Within r²SCAN, YCoAl [Cmcm] is found to have a largest atomic magnetic moment of 1.61 μB, a magnetic polarization J of 0.00 T, a modulus of the electron spin polarization P(E$_{F}$) of 0.0 % and an energy change from FM to the most stable non-FM ordering of -26 meV per magnetic atom.
Within PBE, LiBeN [#129] is found to have a ρ of 2.28 g cm⁻³ and a cohesive energy per atom of 4.38 eV atom⁻¹.
Within r2SCAN+rVV10, KSrCl$_{3}$ [#161] is found to have a ρ of 2.38 g cm⁻³, a ΔE vs. competing phases of 54 meV per atom and a cohesive energy per atom of 3.99 eV atom⁻¹.
Within DD-r2SCANH with spin-orbit coupling, NaMgSb [#129] is found to have an energy by which the lowest direct gap exceeds the band gap with the DD-r2SCANH functional of 0.14 eV.
LuSe$_{2}$ [#129] was studied in r²SCAN, where its magnetization M equals 0.00 μB per atom.
Na$_{3}$MgNbO$_{5}$ [#13] was studied in r²SCAN, where its volume equals 11.3 A^3/atom.
Ra$_{2}$GaF$_{7}$ [#12] was studied in r2SCAN+rVV10, where its ρ equals 6.55 g cm⁻³, its ΔE vs. competing phases equals 40 meV per atom and its cohesive energy per atom equals 4.90 eV atom⁻¹.
Within PBE, Rb$_{2}$TiMoN$_{4}$ [#82] is found to have a calculated band-gap energy of 1.42 eV.
Within r²SCAN, YCo$_{4}$Ga [#65] is found to have a ρ of 7.53 g cm⁻³, a ΔE vs. competing phases of 19 meV per atom, a cohesive energy per atom of 4.55 eV atom⁻¹ and an electronic DOS g(E$_{F}$) of 0.50 per eV per atom.
In experiments on MnFe2O4 (Fd-3m), the band gap is 1.5 eV (nanostructure, 6 nm, diffuse reflectance). manganese ferrite [#74] was studied in HSE06, where its bandgap calculated with the HSE06 hybrid functional equals 1.25 eV.
Within r²SCAN, Zn2GeS4 [I-42m] is found to have a volume of 21.2 A^3/atom.
Within r2SCAN+U fit to orders, mean field, NaV$_{2}$F$_{6}$ [#149] is found to have a MFA Curie temperature from a fit to different magnetic orderings of 117 K.